Simulation summary

Within PET-OMat-S (machine-learned potential), cubic ThGa (space group Pm-3m, no. 221) is found to have an average volume per atom of 25.5 Å^3/atom. When ThGa (Pnma) is measured, the volume is 25.58 Å³/atom (diffraction).

Within PBE, tetragonal Sr2CdGaBi4 (space group I-4m2, no. 119) (remark: doubtful) is found to have a lattice constant c of 21.36 angstrom.

Within r²SCAN, monoclinic Sn2Ge3Si3 (space group Pm, no. 6) (+1.2% biaxial strain in the (001) plane) is found to have a strain energy of 3.333 meV/atom and an average in-plane stress (tensile positive) of 1.842 GPa.

hexagonal VMoN2 (space group P-6m2, no. 187) (-1% biaxial strain in the (0001) plane) was studied in PET-OMAD-S (machine-learned potential), where its average volume per atom equals 9.0 Å^3/atom.